DFT results

[PET-MAD-S 1.6 (machine-learned potential)] monoclinic ordered Hf0.5Zr0.25Ti0.25Si in Pm: mean atomic volume = 17 Å³ per atom
[PET-OMAD-S+D3(BJ) (machine-learned potential)] reidite-type hafnium orthosilicate: mean atomic volume = 9 Å³ per atom; vs observed: HfSiO4 (I41/amd): volume 10.73 Å³/atom (diffraction)
[MACE-MPA-0 (machine-learned potential)] trigonal magnesium zinc oxide (MgZn2O3) in P3m1, P3m1 ordering, 17% unlike pairs: mean atomic volume = 12 Å³ per atom
[SevenNet-l3i5 (machine-learned potential)] tetragonal intermetallic WCu in P4/mmm: mean atomic volume = 14 Å³ per atom